DFT results

The (112̄0) facet of CaCu₂S₂ (P3̄m1, no. 164) (film thickness 15.4 Å) was studied in WC, where its calculated minimum direct band gap equals 1.033 eV.

Ca2PF (Pmmn) was studied in HSE12, where its calculated minimum direct band gap equals 2.209 eV.

Within HSEsol+SOC, the (010) facet of MgCdZnTe₃ (Imm2, no. 44) (film thickness 8.9 Å) is found to have a calculated minimum direct band gap of 2.399 eV.

The (112̄0) facet of wurtzite CuH (film thickness 4.2 Å) was studied in rSCAN, where its calculated minimum direct band gap equals 1.029 eV.

Within HSE06, Ga₄BAs₃Sb₂ (R3m, no. 160) is found to have a calculated minimum direct band gap of 0.424 eV and a mh* (harmonic average over directions) of 0.161 m0.

Within HSE06, the (101) facet of HgGa₂Po₄ (I4̄2m, no. 121) (film thickness 11.0 Å) is found to have a calculated minimum direct band gap of 1.093 eV.

Within HSE06, the (11-20) surface of CsBiSTe (R3m) (6.5 Å film) is found to have a calculated minimum direct band gap of 1.892 eV.

B₄PAsSb₂ (R3m, no. 160) was studied in r²SCAN+SOC, where its calculated minimum direct band gap equals 1.318 eV.

Within HSE06, K₂LiGaAs₂ (Cmce, no. 64) is found to have a calculated minimum direct band gap of 1.531 eV.

A thin film exposing the (010) face of KCNS (slab thickness of about 13 Å) was studied in MS2, where its calculated minimum direct band gap equals 4.688 eV.

The (110) surface of Pb2SeTe (P2/m) (7.7 Å film) was studied in HSE12, where its calculated minimum direct band gap equals 1.621 eV. In experiments on bulk PbSe0.5Te0.5 (alloy, Fm-3m), the band gap is 0.3 eV (300 K, optical gap).

Within HISS, the (112̄0) facet of CdSnS₂ (P6₃mc, no. 186) (film thickness 4.0 Å) is found to have a calculated minimum direct band gap of 2.941 eV.